DFT results

| compound | symmetry | functional | r2SCAN Reuss-averaged bulk modulus at room temperature [GPa] | experimental value |
|---|---|---|---|---|
| MnP-type RhSi | - | r²SCAN, Reuss's bound at 300 K | 191.1 | - |
| MgCoNi | Amm2 | r²SCAN, Reuss's bound at 300 K | 119.6 | - |
| zinc-blende BN | - | r²SCAN, Reuss's bound at 300 K | 378.0 | bulk modulus = 401 GPa (zincblende, ceramic) |
| orthorhombic NiGe | - | r²SCAN, Reuss's bound at 300 K | 138.3 | - |